Calculated properties

InGa5As6 (P31m), +3% uniaxial strain along [11-20] by hybrid DFT (HSE06) → lattice parameter along the a axis 7.036 Å, cell parameter along the c axis 6.650 Å, ρ_calc 5.220 g/cm3, mean nearest-neighbour distance 2.480 Å, minimum first-shell distance around As 2.451 Å, maximum distance from As to its first-shell neighbors 2.649 Å
Cs2CoS2F (P-3m1) by DFT (r2SCAN) → lattice parameter along the a axis 3.674 Å, cell parameter along the c axis 11.35 Å, ρ_calc 5.106 g/cm3, mean nearest-neighbour distance 2.637 Å, minimum first-shell distance around F 2.897 Å, maximum distance from F to its first-shell neighbors 2.897 Å
GaBNP (Pmc21), -2.4% uniaxial strain along [100] by DFT (r2SCAN) → lattice parameter along the a axis 3.154 Å, b-axis lattice constant 5.711 Å, cell parameter along the c axis 5.165 Å, ρ_calc 4.481 g/cm3, mean nearest-neighbour distance 1.790 Å, minimum first-shell distance around B 1.604 Å
MgGeAsP (I2_12_12_1) by DFT (r2SCAN) → lattice parameter along the a axis 5.819 Å, b-axis lattice constant 5.899 Å, cell parameter along the c axis 10.86 Å, ρ_calc 3.613 g/cm3, mean nearest-neighbour distance 2.418 Å
B-Ta2O5, at 9 GPa by DFT (r2SCAN) → lattice parameter along the a axis 12.65 Å, b-axis lattice constant 4.772 Å, cell parameter along the c axis 5.430 Å, ρ_calc 9.316 g/cm3, mean nearest-neighbour distance 1.882 Å, minimum first-shell distance around Ta 1.833 Å; vs experiment: Ta2O5 (C2/c): a = 12.785, b = 4.854, c = 5.528 Å (X-ray powder diffraction, on the paper's own axes); Ta2O5 (β (orthorhombic)) at ambient pressure: density 8.18 g/cm³ (296 K)
ZrS2 (R-3m), +1% biaxial strain in the (0001) plane by r2SCAN+D3(BJ) → lattice parameter along the a axis 3.711 Å, cell parameter along the c axis 52.68 Å, ρ_calc 3.696 g/cm3, mean nearest-neighbour distance 2.571 Å, minimum first-shell distance around S 2.571 Å, maximum distance from S to its first-shell neighbors 2.571 Å; vs experiment: unstrained ZrS2 (P-3m1): density 3.81 g/cm³
KSO4 (P-1) by DFT (r2SCAN) → lattice parameter along the a axis 5.096 Å, b-axis lattice constant 5.518 Å, cell parameter along the c axis 7.045 Å, ρ_calc 2.473 g/cm3, mean nearest-neighbour distance 1.668 Å, S–neighbour distance averaged over the 3 closest atoms 1.446 Å; vs experiment: a = 5.115 Å (single crystal, single-crystal X-ray diffraction, on the paper's own axes), density 2.5 g/cm³
Ag2GaBS4 (I-4) by DFT (r2SCAN) → lattice parameter along the a axis 5.610 Å, cell parameter along the c axis 9.545 Å, ρ_calc 4.693 g/cm3, mean nearest-neighbour distance 2.139 Å, average nearest-neighbor distance for sulfur atoms 1.940 Å
TiAl2 (Cmmm) by DFT (r2SCAN) → lattice parameter along the a axis 3.914 Å, b-axis lattice constant 12.08 Å, cell parameter along the c axis 3.990 Å, ρ_calc 3.587 g/cm3, mean nearest-neighbour distance 2.720 Å, minimum first-shell distance around Ti 2.720 Å; vs experiment: a = 3.959, b = 12.094, c = 4.032 Å (diffraction, on the paper's own axes); TiAl2 (I41/amd): density 3.512 g/cm³ (X-ray density)
ordered ZnS0.25Se0.5Te0.25 (Cm) by hybrid DFT (HSE06) → lattice parameter along the a axis 13.45 Å, b-axis lattice constant 4.066 Å, cell parameter along the c axis 7.033 Å, ρ_calc 5.080 g/cm3, mean nearest-neighbour distance 2.436 Å, lattice angle β of the conventional cell 100.2 deg
HfV2Rh9 (P-3m1), +1.6% biaxial strain in the (0001) plane by DFT (r2SCAN) → lattice parameter along the a axis 5.495 Å, cell parameter along the c axis 6.559 Å, ρ_calc 11.68 g/cm3, mean nearest-neighbour distance 2.664 Å, minimum first-shell distance around V 2.656 Å, maximum distance from V to its first-shell neighbors 2.749 Å
SrO4 (C2/c) by DFT-PBEsol → lattice parameter along the a axis 4.872 Å, b-axis lattice constant 7.918 Å, cell parameter along the c axis 6.301 Å, ρ_calc 4.152 g/cm3, mean nearest-neighbour distance 1.569 Å, lattice angle β of the conventional cell 93.70 deg
Ti3Se2S4 (C2/m), at 4 GPa by r2SCAN+D3(BJ) → lattice parameter along the a axis 5.875 Å, b-axis lattice constant 10.18 Å, cell parameter along the c axis 5.543 Å, ρ_calc 4.308 g/cm3, mean nearest-neighbour distance 2.413 Å, minimum first-shell distance around Se 2.502 Å
H3SBr (R3m), -1.5% uniaxial strain along [1-100] by HSE06+D3 → lattice parameter along the a axis 5.430 Å, cell parameter along the c axis 9.229 Å, ρ_calc 2.411 g/cm3, mean nearest-neighbour distance 1.552 Å, minimum first-shell distance around H 1.382 Å, maximum distance from H to its first-shell neighbors 1.385 Å
MgZn3S2Se2 (R3m) by DFT (r2SCAN) → lattice parameter along the a axis 3.946 Å, cell parameter along the c axis 38.98 Å, ρ_calc 4.193 g/cm3, mean nearest-neighbour distance 2.401 Å, minimum first-shell distance around S 2.333 Å, maximum distance from S to its first-shell neighbors 2.452 Å
WAlO4 (Cmmm), +1% biaxial strain in the (001) plane by DFT (r2SCAN) → lattice parameter along the a axis 6.396 Å, b-axis lattice constant 6.702 Å, cell parameter along the c axis 2.810 Å, ρ_calc 7.577 g/cm3, mean nearest-neighbour distance 1.909 Å, minimum first-shell distance around Al 1.900 Å; vs experiment: unstrained WAlO4 (C2/m): density 7.69 g/cm³ (single crystal)
SiN2 (Pa-3) by DFT (r2SCAN) → lattice parameter along the a axis 4.441 Å, ρ_calc 4.255 g/cm3, mean nearest-neighbour distance 1.614 Å; vs experiment: a = 4.437 Å
Na2HfTeO6 (R-3) by hybrid DFT (HSE06) → lattice parameter along the a axis 5.502 Å, cell parameter along the c axis 13.58 Å, ρ_calc 6.269 g/cm3, mean nearest-neighbour distance 2.017 Å
ordered Ge0.5Si0.5C (P-4m2), at 10 GPa by DFT (r2SCAN) → lattice parameter along the a axis 3.111 Å, cell parameter along the c axis 4.391 Å, ρ_calc 4.873 g/cm3, mean nearest-neighbour distance 1.887 Å, minimum first-shell distance around Ge 1.940 Å, maximum distance from Ge to its first-shell neighbors 1.940 Å
BaHgZn2Ga (Imm2), at 2 GPa by DFT (r2SCAN) → lattice parameter along the a axis 4.577 Å, b-axis lattice constant 4.623 Å, cell parameter along the c axis 10.70 Å, ρ_calc 7.898 g/cm3, mean nearest-neighbour distance 2.789 Å, Hg-site bond length averaged over the 4 nearest neighbours 2.691 Å
CsCl-type FeSi by DFT (r2SCAN) → lattice parameter along the a axis 2.726 Å, ρ_calc 6.877 g/cm3, mean nearest-neighbour distance 2.361 Å, minimum first-shell distance around Fe 2.361 Å, maximum distance from Fe to its first-shell neighbors 2.361 Å; vs experiment: FeSi (P213): density 6.1 g/cm³; FeSi (Pm-3m): a = 2.77 Å (film, X-ray diffraction)
In3Al4P4Sb3 (R3m) by DFT (r2SCAN) → lattice parameter along the a axis 4.176 Å, cell parameter along the c axis 72.97 Å, ρ_calc 4.257 g/cm3, mean nearest-neighbour distance 2.524 Å
Ti4GaC2S (P-6m2) by DFT (r2SCAN) → lattice parameter along the a axis 3.136 Å, cell parameter along the c axis 12.27 Å, ρ_calc 5.042 g/cm3, mean nearest-neighbour distance 2.261 Å
BaZnO2 (P3121), -2.4% uniaxial strain along [0001] by DFT (r2SCAN) → lattice parameter along the a axis 5.926 Å, cell parameter along the c axis 6.568 Å, ρ_calc 5.853 g/cm3, mean nearest-neighbour distance 2.105 Å, minimum first-shell distance around Zn 1.919 Å, maximum distance from Zn to its first-shell neighbors 2.017 Å; vs experiment: unstrained BaZnO2 (P3121): a = 5.927, c = 6.707 Å (diffraction)
PrIrPt (Imma), -3% uniaxial strain along [100] by DFT-PBEsol → lattice parameter along the a axis 5.159 Å, b-axis lattice constant 5.414 Å, mean nearest-neighbour distance 2.778 Å, maximum distance from Ir to its first-shell neighbors 2.707 Å
BaAg2Br8 (I422), +1% uniaxial strain along [110] by DFT-PBEsol → lattice parameter along the a axis 7.647 Å, cell parameter along the c axis 11.77 Å, ρ_calc 4.790 g/cm3, mean nearest-neighbour distance 2.580 Å, minimum first-shell distance around Ag 2.512 Å, maximum distance from Ag to its first-shell neighbors 2.519 Å
ordered Sn0.5Ge0.2Si0.3 (Imm2) by DFT (r2SCAN) → lattice parameter along the a axis 4.253 Å, b-axis lattice constant 4.276 Å, cell parameter along the c axis 30.47 Å, ρ_calc 4.934 g/cm3, mean nearest-neighbour distance 2.581 Å
SbF3 (Ama2), at 0.5 GPa by HSE06+D3 → lattice parameter along the a axis 7.066 Å, b-axis lattice constant 7.360 Å, ρ_calc 4.619 g/cm3, mean nearest-neighbour distance 1.972 Å, minimum first-shell distance around F 1.970 Å, maximum distance from F to its first-shell neighbors 1.974 Å; vs experiment: SbF3 (Ama2): a = 7.26, b = 7.46, c = 4.95 Å (diffraction, on the paper's own axes); SbF3 (orthorhombic, Ama2) at ambient pressure: density 4.379 g/cm³ (294 K)
Mg3Cd3Se2Te4 (P3m1) by DFT (r2SCAN) → lattice parameter along the a axis 4.492 Å, cell parameter along the c axis 21.96 Å, ρ_calc 4.665 g/cm3, mean nearest-neighbour distance 2.716 Å, minimum first-shell distance around Te 2.774 Å, maximum distance from Te to its first-shell neighbors 2.838 Å
ordered Mg0.5Zn0.5O (P4/mmm), at 5 GPa by DFT (r2SCAN) → lattice parameter along the a axis 2.974 Å, cell parameter along the c axis 4.198 Å, ρ_calc 5.442 g/cm3, mean nearest-neighbour distance 2.099 Å, minimum first-shell distance around O 2.099 Å, maximum distance from O to its first-shell neighbors 2.103 Å
ordered PbHg2Se1.5S1.5 (P1), +2% biaxial strain in the (001) plane by DFT (r2SCAN) → lattice parameter along the a axis 6.964 Å, b-axis lattice constant 7.142 Å, cell parameter along the c axis 7.984 Å, ρ_calc 7.137 g/cm3, mean nearest-neighbour distance 2.615 Å, minimum first-shell distance around S 2.542 Å
ordered ZrSSe0.5Te0.5 (P3m1) by r2SCAN+D3(BJ) → lattice parameter along the a axis 3.764 Å, cell parameter along the c axis 12.39 Å, ρ_calc 4.948 g/cm3, mean nearest-neighbour distance 2.660 Å, minimum first-shell distance around Zr 2.584 Å, maximum distance from Zr to its first-shell neighbors 2.894 Å